Q: What does vdW-DF-cx give for NaAgH2O2 (space group Pma2) (ε_biax = +2.4% in the (010) plane, all other strains zero)?
A: The calculated Eg^dir is 1.415 eV.

Task: estimate the HSEsol result for Cd2SeTe (space group P-4m2).
Answer: calculated Eg^dir 1.240 eV

Q: What does GGA-PBE give for β-GaAlO3 (space group C2/m) (+1.5% uniaxial strain along [010])?
A: The calculated Eg^dir is 3.198 eV.
As measured, GaAlO3 (alloy, R-3c) has a band gap of 6.45 eV (film, XPS energy-loss onset).

Task: estimate the HSE06 hybrid DFT result for wurtzite AlAs (space group P63mc).
Answer: calculated Eg^dir 2.532 eV
In experiments on AlAs (zincblende, F-43m), the smallest direct gap is 3.14 eV (300 K, transmission).

Task: estimate the HSE06 hybrid DFT result for the strontium zirconium titanium oxide Sr2ZrTiO6 (space group I4/m).
Answer: calculated Eg^dir 4.148 eV

Task: estimate the r2SCAN meta-GGA result for ZrTiO4 (space group I-4m2) (+1% biaxial strain in the (001) plane).
Answer: calculated Eg^dir 2.824 eV
Experiment gives unstrained ZrTiO4 (alloy, Pbcn) a band gap of 3.65 eV (diffuse reflectance at room temperature).

Task: estimate the HSE06@PBE result for the lead lanthanum tantalum oxide Pb2LaTaO6 (space group C2/m).
Answer: calculated Eg^dir 3.095 eV

Q: What does DFT-LDA give for ScAl3O6 (space group Pm)?
A: The calculated Eg^dir is 3.230 eV.

Task: estimate the WC result for yttrium orthoaluminate (space group R-3c) (+2% biaxial strain parallel to (0001)).
Answer: calculated Eg^dir 4.710 eV

Q: What does r2SCAN+rVV10 give for the strontium zirconium lead oxide Sr2ZrPbO6 (space group C2/m)?
A: The calculated Eg^dir is 2.355 eV.

Q: What does DFT-LDA give for H4NF (space group P63mc) (-0.5% biaxial strain in the (0001) plane)?
A: The calculated Eg^dir is 6.383 eV.

Task: estimate the r2SCAN+D3(BJ) result for AlB3N4 (space group Pmm2).
Answer: calculated Eg^dir 3.256 eV

Task: estimate the HSE06 hybrid DFT result for a sheet of Sc2SeTe2 (+1.2% uniaxial strain in its plane, at right angles to a shortest lattice vector).
Answer: calculated Eg^dir 1.919 eV

Q: What does PBE0 give for MgZn2S3 (space group P3m1) (+2% biaxial strain in the (0001) plane)?
A: The calculated Eg^dir is 4.254 eV.

Task: estimate the GGA-PBE result for cubic strontium hafnate (space group Pm-3m).
Answer: calculated Eg^dir 4.191 eV
In the lab, SrHfO3 (Pnma) shows a band gap of 6.1 eV (film, spectroscopic ellipsometry).

Q: What does PBE0@PBE give for GeSiO4 (space group I41/a) (constrained to the ZrSiO4 lattice)?
A: The calculated Eg^dir is 2.908 eV.

Task: estimate the vdW-DF-cx result for Sc2H3Br3 (space group R32).
Answer: calculated Eg^dir 2.060 eV

Q: What does HSE06@PBE give for the zirconium tungsten oxide ZrWO5 (space group I4mm) (20 GPa)?
A: The calculated Eg^dir is 3.380 eV.

Task: estimate the GW (G0W0 from PBE) result for Li3LaPSb (space group P3m1).
Answer: calculated Eg^dir 1.384 eV

Q: What does r2SCAN meta-GGA give for ReO3-type molybdenum(VI) oxide (space group Pm-3m) (constrained to the OsO3 lattice)?
A: The calculated Eg^dir is 1.342 eV.
In experiments on MoO3 (orthorhombic alpha-MoO3, Pnma), the smallest direct gap is 3.2 eV (nanostructure, diffuse reflectance spectroscopy).

Task: estimate the r2SCAN meta-GGA result for MgHfO3 (space group R3c).
Answer: calculated Eg^dir 5.865 eV

Q: What does GGA-PBEsol give for cesium silver antimony bromide double perovskite (ε_biax = -3% in the (001) plane, all other strains zero)?
A: The calculated Eg^dir is 1.776 eV.

Task: estimate the r2SCAN0 result for the yttrium scandium indium nitride Y2ScInN4 (space group P2/m).
Answer: calculated Eg^dir 2.864 eV

Q: What does GGA-PBE give for the indium scandium aluminum selenide InSc2AlSe6 (space group R3)?
A: The calculated Eg^dir is 0.896 eV.

Q: What does B3LYP give for Ge2ZrSnO6 (space group R3m) (+2% biaxial strain parallel to (10-10))?
A: The calculated Eg^dir is 4.375 eV.

Q: What does HSE06@PBE give for RbKAs2F12 (space group P-1)?
A: The calculated Eg^dir is 7.785 eV.

Task: estimate the HSE06 hybrid DFT result for a sheet of Ge2SSe.
Answer: calculated Eg^dir 1.283 eV

Task: estimate the DFT-LDA result for ScCdInO4 (space group R3m) (at 2.5 GPa).
Answer: calculated Eg^dir 1.377 eV

Task: estimate the HSE06 hybrid DFT result for SnSi4Ge5 (space group I-4m2) (-1.2% biaxial strain parallel to (001)).
Answer: calculated Eg^dir 0.872 eV

Task: estimate the DFT-LDA result for the strontium lead titanium oxide SrPbTi2O6 (space group P4/mmm) (-2% biaxial strain parallel to (001)).
Answer: calculated Eg^dir 1.891 eV

Q: What does r2SCAN meta-GGA give for the potassium zinc phosphide K4ZnP2 (space group R-3m)?
A: The calculated Eg^dir is 1.302 eV.

Task: estimate the DFT-LDA result for 4H-SiC (space group P63mc) (+2.4% uniaxial strain along [1-100]).
Answer: calculated Eg^dir 3.295 eV
In the lab, unstrained SiC (cubic, F-43m) shows a smallest direct gap of 6.0 eV (300 K).